Calculated properties

[HSE06 hybrid DFT] Ca2RuIrO6 (space group P2_1/c): atomic volume = 11 A^3/atom
[r²SCAN+rVV10] YGa2 (space group P6/mmm): atomic volume = 21 A^3/atom [measured: volume = 21.10 Å³/atom (diffraction)]
[rev-vdW-DF2] Sn2Te5 (space group C2/m): atomic volume = 35 A^3/atom
[r²SCAN+rVV10] SiTe (space group Fm-3m): atomic volume = 24 A^3/atom
[r2SCAN meta-GGA] PdPtGe (space group P4/nmm): atomic volume = 16 A^3/atom
[r²SCAN+rVV10] As2Te2S (space group R-3m): atomic volume = 26 A^3/atom
[r2SCAN meta-GGA] Ti2Si (space group I4/mcm): atomic volume = 15 A^3/atom
[r2SCAN meta-GGA] tetragonal BaO2 (space group I4/mmm): atomic volume = 17 A^3/atom [measured: volume = 16.33 Å³/atom (diffraction)]
[r2SCAN meta-GGA] NiBe4Zn (space group F-43m): atomic volume = 9 A^3/atom
[r2SCAN meta-GGA] Ni2Ta8O15 (space group C2/c): atomic volume = 11 A^3/atom
[r2SCAN meta-GGA] FeGaGe (space group Fddd): atomic volume = 15 A^3/atom
[r2SCAN meta-GGA] ScFe6Ga6 (space group Immm): atomic volume = 14 A^3/atom [measured: volume = 13.99 Å³/atom (diffraction)]
[r2SCAN meta-GGA] Ti3CuGa2 (space group Cmmm): atomic volume = 15 A^3/atom
[r2SCAN meta-GGA] Th3MgC (space group Pm-3m): atomic volume = 27 A^3/atom
[r2SCAN meta-GGA] ScTi2Ga4 (space group I4/mmm), non-spin-polarized: atomic volume = 17 A^3/atom
[r2SCAN meta-GGA] Sr2(O2)F2 (space group C2/m): atomic volume = 16 A^3/atom
[r2SCAN meta-GGA] NbMoO4 (space group Cmmm): atomic volume = 12 A^3/atom
[r2SCAN meta-GGA] Zn4MnS5 (space group P3m1): atomic volume = 20 A^3/atom
[r2SCAN meta-GGA] Ba3Ti2O7 (space group Fmm2): atomic volume = 14 A^3/atom
[r2SCAN meta-GGA] Ba3MgSi2O8 (space group P-3m1): atomic volume = 14 A^3/atom
[r2SCAN meta-GGA] Ra6Ca7H26 (space group C2/m): atomic volume = 17 A^3/atom
[r2SCAN meta-GGA] Mg2SeS (space group R3m): atomic volume = 24 A^3/atom
[r2SCAN meta-GGA] LaCo2Ga (space group Pmma): atomic volume = 18 A^3/atom
[r²SCAN+rVV10] ScTe2 (space group P-3m1): atomic volume = 30 A^3/atom